First-principles data

[PBE+D3] chalcopyrite zinc tin diarsenide: G_Hill = 32.07 GPa, E_VRH = 81.72 GPa, elastic stiffness constant C11 = 86.36 GPa, elastic stiffness constant C12 = 46.98 GPa, elastic stiffness constant C13 = 46.42 GPa, elastic stiffness constant C33 = 90.81 GPa [expt.: Young's modulus 97.7 GPa]
[r²SCAN] Hf2ZrS2Se4, sheet, +1.5% uniaxial strain in its plane, at right angles to a shortest lattice vector (remark: doubtful): electron band mass = 0.44 m_0
[PBE+D3(BJ)] HfSSe (P3m1), +4.5% shear strain between [0001] and [1-100]: strain energy per atom = 1.673 meV per atom, τ = 0.485 GPa
[rSCAN] orthorhombic ordered Ga0.4Al0.6Sb (Imm2, No. 44), -1.5% biaxial strain in the (100) plane: hole effective mass mh* harmonically averaged over directions = 0.172 m_0
[GFN1-xTB (tight binding)] 2H-WSSe (P6_3mc, No. 186), +3% shear strain between [1-100] and [11-20] (remark: without LO-TO splitting): maximum zone-center phonon frequency (no LO-TO splitting) = 420 cm^-1 [expt.: WSSe (P3m1): highest zone-centre phonon 422 cm⁻¹ (film, 1 layer, 10 K, Raman)]
[LDA] rhombohedral copper metastannate (CuSnO3) (R32, No. 155) (remark: doubtful: it includes the strain energy of another functional's geometry): formation energy = -1.40 eV per atom
[HSE06@PBE] monoclinic tin tungsten sulfide SnWS5 (C2, No. 5): calculated lowest direct bandgap = 0.793 eV
[GGA-PBEsol] monoclinic Sb4Se2STe3 (Cm, No. 8), +4.5% biaxial strain in the (010) plane, other dimensions held: calculated electronic band gap = 0.00 eV
[GGA-PBEsol] aluminium arsenide (AlAs), +2.25% biaxial strain in the (001) plane: total (electronic + ionic) dielectric constant = 11.9 [expt.: unstrained AlAs (F-43m): static permittivity 10.06 (300 K)]
[AM05] tetragonal strontium titanium niobium oxide Sr2TiNbO6 (P4/mmm, No. 123), +0.75% shear strain between [110] and [001]: calculated electronic band gap = 0.00 eV
[rev-vdW-DF2] GeBiSbS4 (R3m): formation energy = -0.36 eV per atom
[HSEsol] trigonal In3GaSe3S (P3m1, No. 156), -3% biaxial strain in the (0001) plane: calculated lowest direct bandgap = 1.723 eV
[HSE06@PBE] 1T-hafnium(IV) sulfide (P-3m1, No. 164), -1.2% biaxial strain in the (0001) plane: calculated electronic band gap = 1.64 eV [expt.: unstrained HfS2 (P-3m1): band gap 1.96 eV]
[PBE+D3(BJ)] Al4TeSeS2 (P3m1): electron band mass = 0.63 m_0
[LAK] rhombohedral sodium titanium molybdenum oxide Na2TiMoO6 (R3, No. 146): calculated lowest direct bandgap = 2.442 eV
[LDA] orthorhombic Hf2NSe (Pmm2, No. 25): formation energy = -1.38 eV per atom
[vdW-DF2] orthorhombic intermetallic Co4Pd (Immm, No. 71): density of states N(E) averaged over approximately EF ± 0.2 eV = 1.099 states/eV per atom, spin polarisation of the electronic states near the Fermi level = -75.12 %, largest local magnetic moment (spin contribution) = 1.744 μB
[revPBE] monoclinic SnHfSiO6 (P2, No. 3): average volume per atom = 20.7 Å3/atom
[PBE+D3(BJ)] monoclinic tantalum titanium tin selenide TaTi2SnSe8 (P2/m, No. 10): formation energy = -0.80 eV per atom
[GGA-PBEsol] cubic KNaGeF6 (F-43m, No. 216), -1.5% biaxial strain in the (001) plane: frequency of the lowest Γ-point optical mode (negative values denote imaginary frequencies) = -36.77 cm^-1
[GGA-PBEsol] orthorhombic tungsten molybdenum silicide W2MoSi6 (C222, No. 21), -0.5% biaxial strain in the (010) plane: unit cell dimension a = 4.553 angstrom, lattice parameter b = 7.954 angstrom, cell parameter along the c axis = 6.560 angstrom, ρ = 8.836 g/cm³, average distance from each atom to its closest neighbor = 2.544 angstrom, minimum first-shell coordination distance d_min of Mo = 2.552 angstrom
[LDA] orthorhombic KVSO6 (P2_12_12_1, No. 19), +5.4% shear strain between [100] and [010]: calculated lowest direct bandgap = 1.771 eV
[GGA-PBE] hexagonal MgIn2SiO6 (P-6m2, No. 187): formation energy = -1.91 eV per atom
[PW91] Ba3WS6 (Fm-3m) (remark: doubtful: it includes the strain energy of another functional's geometry): formation energy = -1.27 eV per atom